Simulation summary

In experiments on unstrained Co (P63/mmc), the volume is 11.07 Å³/atom (diffraction). PET-OMat-S (machine-learned potential) gives alpha-Co (space group P6$_{3}$/mmc) (+1.6% biaxial strain parallel to (0001)) an atomic volume of 11.0 Å3/atom.

SCAN gives CoNiSi$_{2}$ (space group P4/mmm) (-3.6% biaxial strain parallel to (100)) an atomic volume of 10.3 Å3/atom.